TiCrSn4 in P6222 by r2SCAN -> bulk modulus B0 69 GPa
monoclinic tellurium disulfide in P2/c by r2SCAN+D4 -> atomic volume 28 Å³/atom
tetragonal Ba3Zr2S7 in P42/mnm by r2SCAN+rVV10 -> atomic volume 27 Å³/atom [observed: volume = 26.32 Å³/atom (153 K, diffraction)]
monoclinic Ru6W4O27 in C2/m by r2SCAN+U -> D_calc 3.81 g/cm3, energy relative to competing phases 181 meV/atom, DOS(EF) 0.12 per eV per atom
tetragonal Sc2WOs4IrB2 in P4/mbm by r2SCAN -> bulk modulus B0 290 GPa
Y2Cr2S5 in Pbca by r2SCAN+rVV10 -> calculated band gap 0.4 eV
NiPtAl in Pnma by r2SCAN -> atomic volume 13 Å³/atom
Mn22SnB6 in Fm-3m, double counting: fixed, bands: r2scan, kelvin: 600 by r2SCAN+DMFT at 600 K with a fixed double counting, paramagnetic -> gap in the paramagnetic DMFT spectral function 0.0 eV, long-lived local magnetic moment (DMFT) 1.71 Bohr magnetons, instantaneous local moment from dynamical mean-field theory 2.68 Bohr magnetons